Computed values

r2SCAN run on tetragonal NbO(AsO4) (P4/n, no. 85) finished: field gradient Vzz (Nb) = -0.89 ×10²¹ V/m², field gradient's asymmetry (Nb) = 0.00, quadrupole coupling size (Nb) = 6.88 MHz, highest NQR line (Nb) = 1.15 MHz, field gradient Vzz (As) = 3.46 ×10²¹ V/m², field gradient's asymmetry (As) = 0.00
r2SCAN+rVV10 run on monoclinic rubidium thallium bismuth selenide (Rb3TlBi2Se6) (C2/m, no. 12) finished: band centre from the valence band top (filled shells, Bi 6s) = -9.66 eV, electrons per atom (filled shells, Bi 6p) = 2.2, electrons per atom (filled shells, Se 4p) = 4.8, band centre from the valence band top (filled shells, Se 4p) = -1.47 eV
r2SCAN+U+rVV10 run on monoclinic potassium calcium titanium bromide (KCaTiBr6) (C2/c, no. 15) finished: volume = 33.2 Å³/atom
r2SCAN run on PdPt2As (Cmcm) finished: interband ε2 (3 eV) = 14, interband ε2 (5 eV) = 8.3
r2SCAN run on tetragonal yttrium hafnium aluminum nitride (Y2HfAlN) (P4/mmm, no. 123) finished: colour CIELAB (L*) = 78, colour CIELAB (a*) = -1, colour CIELAB (b*) = -2, colour CIELAB (C*) = 2
r2SCAN run on tetragonal La5Sn2Bi intermetallic (I4/mcm, no. 140) finished: mean Bader basin volume (La) = 29.3 Å³, mean Bader basin volume (Sn) = 39.7 Å³, mean Bader basin volume (Bi) = 47.8 Å³
r2SCAN run on monoclinic Sc5Ni2Ga5 intermetallic (C2/m, no. 12) finished: unscreened plasma energy of free electrons = 2.55 eV, lowest plasmon = 14.38 eV, sunlight absorbed by an opaque piece = 46 %, daylight through a 10 nm film = 23 %, width of hyperbolic range = 0.00 eV, mean interband ε2 from 800 to 2500 nm = 31
r2SCAN+U+rVV10 run on CsTi2Cl7 (P21/m) finished: bulk modulus = 17 GPa
r2SCAN+rVV10 run on orthorhombic C3H10N2TeZn (Pbcm, no. 57) finished: volume = 10.3 Å³/atom; vs lab value: volume 10.63 Å³/atom (293 K, diffraction)
r2SCAN run on orthorhombic LiEr2(SO4)2F3 (Pbcn, no. 60) finished: electron mass (along a) = 1.5 m_e, electron mass (along b) = 2.0 m_e, electron mass (along c) = 2.4 m_e
r2SCAN run on NdRhSn (P-62m) finished: states at Fermi level with spin-orbit coupling = 0.78 per eV per atom
r2SCAN+rVV10 run on triclinic C5H10BrN3O (P-1, no. 2) finished: mean Bader basin volume (C) = 9.2 Å³, mean Bader basin volume (H) = 4.0 Å³, mean Bader basin volume (O) = 20.7 Å³, mean Bader basin volume (N) = 15.9 Å³, mean Bader basin volume (Br) = 38.8 Å³
r2SCAN run on tetragonal Mo8Mn intermetallic (I4/mmm, no. 139) finished: elastic constant (C11) = 407 GPa, elastic constant (C12) = 147 GPa, elastic constant (C13) = 150 GPa, elastic constant (C33) = 442 GPa, elastic constant (C44) = 98.9 GPa, elastic constant (C66) = 91.4 GPa
r2SCAN run on PdPtZnGa (F-43m) finished: nearest neighbours (Pd–Ga) = 2.65 Å, nearest neighbours (Pd–Zn) = 2.65 Å, nearest neighbours (Pt–Zn) = 2.65 Å
r2SCAN+U run on orthorhombic manganese titanium niobium oxide (MnTi2NbO8) (Cmmm, no. 65) finished: energy of formation = -2.93 eV/atom
r2SCAN+rVV10 run on monoclinic CsBaAsSe4 (P21/m, no. 11) finished: electrons per atom (filled shells, Cs 5p) = 6.0, band centre from the valence band top (filled shells, Cs 5p) = -7.83 eV, electrons per atom (filled shells, Ba 5p) = 6.0, band centre from the valence band top (filled shells, Ba 5p) = -12.29 eV, electrons per atom (filled shells, As 4s) = 1.5, band centre from the valence band top (filled shells, As 4s) = -12.45 eV
r2SCAN+U run on tetragonal cesium manganese fluoride (Cs3MnF7) (P4/mbm, no. 127) finished: energy of formation = -2.94 eV/atom
r2SCAN+rVV10 run on rhombohedral cesium potassium copper arsenide (CsK2Cu3As2) (R-3m, no. 166) finished: volume = 25.3 Å³/atom
r2SCAN+rVV10 run on La4BiTe3 (R-3m) finished: nearest neighbours (La–Te) = 3.23 Å, nearest neighbours (La–Bi) = 3.26 Å
r2SCAN run on trigonal ScMgAu2Al2 intermetallic (P-3m1, no. 164) finished: shear modulus = 47.1 GPa, Young's modulus = 121 GPa, Poisson ratio = 0.29, density = 8.05 g/cm³, hydrostatic bulk modulus = 90.5 GPa, universal anisotropy index = 0.96
r2SCAN+U run on BaDy2MnO5 (Pnma) finished: electrons per atom (filled shells, O 2p) = 5.1, band centre from the valence band top (filled shells, O 2p) = -3.56 eV
r2SCAN+rVV10 shifted to the HSE06 gap run on C10H26Cl2MgN6O8 (P-1) finished: refractive index at long wavelengths = 1.66, electronic permittivity = 2.76, refractive index at 589 nm = 1.69, birefringence at long wavelengths = 0.285, birefringence at 589 nm = 0.324, Abbe number = 28
r2SCAN run on tetragonal calcium titanium rhodium boride (Ca2TiRh5B2) (P4/mbm, no. 127) finished: mean interband ε2 from 800 to 2500 nm = 32
r2SCAN+rVV10 run on monoclinic In5Cl4F3 (C2/m, no. 12) finished: hole mass (at 12° from the normal to the bc plane) = 0.64 m_e, hole mass (at 12° from c) = 1.1 m_e, hole mass (along b) = 1.6 m_e
r2SCAN run on orthorhombic Ti8Pt7Al15 intermetallic (Imm2, no. 44) finished: states at the Fermi level = 0.13 per eV per atom
r2SCAN run on monoclinic Ru3Rh2Pt intermetallic (C2/m, no. 12) finished: mean Bader basin volume (Ru) = 13.3 Å³, mean Bader basin volume (Rh) = 13.7 Å³, mean Bader basin volume (Pt) = 15.9 Å³
r2SCAN run on orthorhombic calcium silicide (CaSi) (Pnma, no. 62) finished: width of hyperbolic range = 0.07 eV, mean interband ε2 from 800 to 2500 nm = 9.7
HSE06 run on monoclinic americium sulfide (Am5S6) (C2/m, no. 12) finished: calculated band gap = 0.00 eV
r2SCAN run on tetragonal strontium tantalum platinum phosphide (Sr2TaPt7P3) (I-4m2, no. 119) finished: absorption of a small sphere in water (400 to 700 nm) = 14 μm²/μm³, absorption of a small sphere in water (700 to 1350 nm) = 5.2 μm²/μm³
r2SCAN+rVV10 run on triclinic potassium indium sulfide (K4In2S5) (P-1, no. 2) finished: mean Bader charge (K) = 0.82 e, mean Bader charge (In) = 1.28 e, mean Bader charge (S) = -1.17 e
r2SCAN run on tetragonal Ca5ZnGa4 intermetallic (P4/mmm, no. 123) finished: width of hyperbolic range = 0.00 eV, mean interband ε2 from 800 to 2500 nm = 21
r2SCAN run on triclinic Zr7O8N4 (P1, no. 1) finished: electrons per atom (filled shells, Zr 4d) = 1.8, band centre from the valence band top (filled shells, Zr 4d) = -3.31 eV, electrons per atom (filled shells, O 2p) = 4.9, band centre from the valence band top (filled shells, O 2p) = -3.25 eV, electrons per atom (filled shells, N 2p) = 4.2, band centre from the valence band top (filled shells, N 2p) = -1.59 eV